## tetragonal Pb2ZrTiO6 (space group P4mm, No. 99)
r²SCAN results
remark: doubtful
electron effective mass: 1.05 electron masses

## tetragonal Li4Ti2SiGeO10 (space group P-4m2, No. 115)
r²SCAN results
electron effective mass: 2.46 electron masses

## tetragonal SrTiO3 (space group I4/mcm, No. 140)
PBE results
electron effective mass: 0.62 electron masses
lab value: electron mass = 1.5 m_e (single crystal, quantum oscillations)

## rhombohedral InGaSSe (space group R3m, No. 160)
WC results
electron effective mass: 0.12 electron masses

## monoclinic Al12P9Sb2As (space group Cm, No. 8)
PBE results
remark: doubtful
electron effective mass: 0.34 electron masses

## rhombohedral ScGa3O6 (space group R-3, No. 148)
PBE results
electron effective mass: 0.35 electron masses

## cubic SnSi3C4 (space group P-43m, No. 215)
PBE+rVV10L results
electron effective mass: 0.57 electron masses

## trigonal Al6As2PSb3 (space group P31m, No. 157)
PBE results
remark: doubtful: the gap is so narrow that the bands may be inverted
electron effective mass: 0.11 electron masses